Benchmark for KFeF3 (Pm-3m)

Lattice constant a
- calculated, DFT-PBEsol: 4.093 Å
- calculated, DFT-r2SCAN: 4.09 Å
- experiment: 4.122 Å (perovskite, cubic or pseudocubic perovskite cell)
- experiment: 4.121 Å (cubic perovskite)
- experiment: 4.12 Å (perovskite)
- experiment: 4.12 Å (diffraction)

Volume
- calculated, DFT (LDA): 12.87 Å³/atom
- calculated, DFT-r2SCAN: 13.84 Å³/atom
- calculated, DFT-PBEsol: 13.71 Å³/atom
- experiment: 13.98 Å³/atom (diffraction)